Formula & Space group & Case & Method & Remark & Result & experiment \\
\hline
trigonal Cs$_2$SiH$_6$ & P$\bar{3}$m1 & neutral Si vacancy, 54-atom supercell, referenced to the pure elements & DFT (r2SCAN) & - & formation enthalpy 2.2 eV & - \\
tetragonal MgSc$_5$Pt$_4$ intermetallic & P4/mmm & (110) surface plane, 9.4 Å thin film & r2SCAN+SOC & - & E$_{vac}$ − E$_F$ 3.7 eV & - \\
Mo2ZnO4 & P-1 & neutral Mo vacancy (site 2 of 2), 42-atom cell & hybrid DFT (HSE06) & - & mean density of states in a window of roughly ±0.4 eV centred on E$_F$ 0.125 states/eV per atom & - \\
hexagonal Sc$_2$Mn$_3$Fe intermetallic & P6$_3$/mmc & neutral Mn-on-Fe antisite defect, 36-atom host supercell & DFT (r2SCAN) & doubtful & avg. 1NN radial relaxation around the defect (+ outward, − inward) 0.043 Å; largest displacement magnitude among host-lattice atoms 0.075 Å & - \\
Cs2GeF2Cl4 & I4/mmm & (100) surface, 7.0 Å film & DFT (PBEsol) & - & computed bandgap energy 3.3 eV & - \\
tetragonal MgBeSi$_2$P$_4$ & I$\bar{4}$ & Cd substitutional on Mg, substituted fraction x = 1/4 & DFT (r2SCAN) & - & lattice constant a 5.370 Å; lattice parameter c 10.41 Å; average distance from the dopant site to its 4 nearest neighbors 2.497 Å; ΔV/V (per-atom volumes) 0.218 % & - \\
L12 VPd$_3$ & - & Co substitutional on Pd, substituted fraction x = 1/24 & DFT (r2SCAN) & - & net spin magnetisation per cell 14.46 μB & - \\
rhombohedral ZnAlAsSe & R3m & (11$\bar{2}$0) surface plane, 8.0 Å thin film & DFT (r2SCAN) & - & surface energy 0.6 J/m² & - \\
YSc2N3 & Pmmn & C substituting for N (next to 4 Sc and 2 Y), 8.33% C & DFT (r2SCAN) & doubtful: the moment doesn't fit the electron count, so bands are partly filled on this k-mesh & net spin magnetisation per cell 0.529 μB; maximum spin magnetic moment on a single atom 0.247 μB & - \\
monoclinic Ba$_2$VO$_4$ (barium vanadium oxide) & P2$_1$/c & P substitutional on O (site 3 of 4), substituted fraction x = 1/16 & DFT (r2SCAN) & - & substitution energy E$_{sub}$ 3.9 eV & - \\
Mg2SeTe & Cm & Cu substituting for Mg (site 4 of 4), 1 in 16 & DFT (r2SCAN) & - & net spin magnetisation per cell 1 μB; maximum spin magnetic moment on a single atom 0.362 μB & - \\
Mg6La3Zn3AsP8 & P31m & close pair & DFT (PBEsol) & doubtful: the cell, or its vacuum, may be too small for this result & pair interaction energy (negative = attractive) 0.016 eV & - \\
rhombohedral YTi$_3$O$_6$ (yttrium titanium oxide) & R3 & - & hybrid DFT (HSE06) & - & mean density of states in a window of roughly ±0.4 eV centred on E$_F$ 0.242 states/eV per atom; mixing enthalpy with respect to R$\bar{3}$c Ti$_2$O$_3$ and R$\bar{3}$c Y$_2$O$_3$ 113.8 meV/atom & - \\
orthorhombic IrPTe & Pmn2$_1$ & - & DFT (PBEsol) & - & arithmetic mean of the Voigt and Reuss shear moduli 91.47 GPa; VRH Young's modulus 231.5 GPa; Poisson's ratio (Voigt–Reuss–Hill average) 0.265; longitudinal sound velocity v$_l$ (polycrystalline) 5.287 km/s; transverse elastic wave velocity in the polycrystal 2.988 km/s & - \\
triclinic BiBr (bismuth bromide) & P$\bar{1}$ & - & SCAN & - & computed max. energy gap near E$_F$ 0.456 eV; computed energy separation between the highest filled and lowest empty states 0.456 eV & BiBr (C2/m): band gap = 0.26 eV (4.2 K, scanning tunnelling spectroscopy away from step edges) \\
hexagonal Ni$_2$Si (nickel silicide) & P$\bar{6}$2m & - & MACE-MPA-0 (machine-learned potential) & - & bulk modulus B 194 GPa & Ni2Si (Pbnm, Pnma): bulk modulus = 147 GPa (third-order Birch-Murnaghan fit to 75 GPa, X-ray diffraction) \\
Hf4NbVGe4 & P4/m & - & DFT-LDA & doubtful: it includes the strain energy of another functional's geometry & formation energy per atom -0.7 eV/atom & - \\
tetragonal ZnCd$_2$HgTe$_4$ (zinc cadmium mercury telluride) & P$\bar{4}$2m & - & MACE-MPA-0 (machine-learned potential) & - & bulk modulus B 37 GPa & - \\
orthorhombic HfSnS$_3$Se & Imm2 & P substitutional on S (site 1 of 3), substituted fraction x = 1/12 & DFT-LDA & doubtful: it includes the strain energy of another functional's geometry & substitution energy E$_{sub}$ 2.6 eV & - \\
monoclinic Ba$_2$CaFeSe$_6$ (barium calcium iron selenide) & C2/m & - & DFT (PBEsol) & - & computed bandgap energy 0.0 eV & - \\
orthorhombic ZrAgZnSn intermetallic & Pmmm & neutral Zr vacancy, 32-atom supercell, referenced to the pure elements & vdW-DF2 & doubtful: it includes the strain energy of another functional's geometry & formation enthalpy 1.0 eV & - \\
trigonal Fr$_3$HF$_2$ & P$\bar{3}$m1 & - & DFT (r2SCAN) & - & hole conductivity effective mass (directional harmonic mean) 7.467 m_e & - \\
monoclinic ZrTi$_2$SnS$_8$ (zirconium titanium tin sulfide) & P2/m & Nb substitutional on Sn, substituted fraction x = 1/4 & r2SCAN+D3(BJ) & - & lattice constant a 6.125 Å; unit-cell parameter b 3.546 Å; lattice parameter c 11.57 Å; average distance from the dopant site to its 6 nearest neighbors 2.461 Å; ΔV/V (per-atom volumes) -0.847 % & - \\
trigonal RhNiP (rhodium nickel phosphide) & P31m & As substitutional on P (3-fold site), substituted fraction x = 1/9 & PET-OMAD-S (machine-learned potential) & - & substitution energy E$_{sub}$ 0.8 eV & - \\